Calculated properties

PBE+U predicts that tetragonal NbO4V (space group P-421m) (ferromagnetic configuration) has a magnetic moment per atom of 0.33 μ_B/atom.
PET-MAD-S 1.6+D3(BJ) (machine-learned potential) predicts that wurtzite gallium(III) antimonide (space group P63mc) (under biaxial strain of +1.2% in the (0001) plane) has an E_strained − E_unstrained of 3.095 meV atom⁻¹ and a mean biaxial stress (tension positive) of 1.424 GPa.
PBE gives CsCl-type MgPd (space group Pm-3m) a N(E) within ~0.2 eV of EF of 0.442 states/eV per atom.
PET-OMat-S (machine-learned potential) predicts that cubic platinum monosilicide (space group Pm-3m) has a cell volume per atom of 14.5 A^3/atom. Experiment gives PtSi (Pnma) a volume of 14.95 Å³/atom (diffraction).
SevenNet-0 (machine-learned potential) gives orthorhombic B5CIn3 (space group Amm2) (remark: doubtful: it relaxed to a cell whose proportions differ from the given one's by over 8%) a cell volume per atom of 12.4 A^3/atom.
SCAN predicts that rhombohedral AuBr2Na (space group R-3m) has a calculated band gap of 1.18 eV.
PBEsol gives ZrNF (space group F-43m) (+1% uniaxial strain along [001], other dimensions held) an E_strained − E_unstrained of 1.308 meV atom⁻¹ and an applied uniaxial stress (σ > 0 for tension) of 4.293 GPa.
SevenNet-0 (machine-learned potential) gives InFeO3 (space group R-3) a compression modulus of 168 GPa.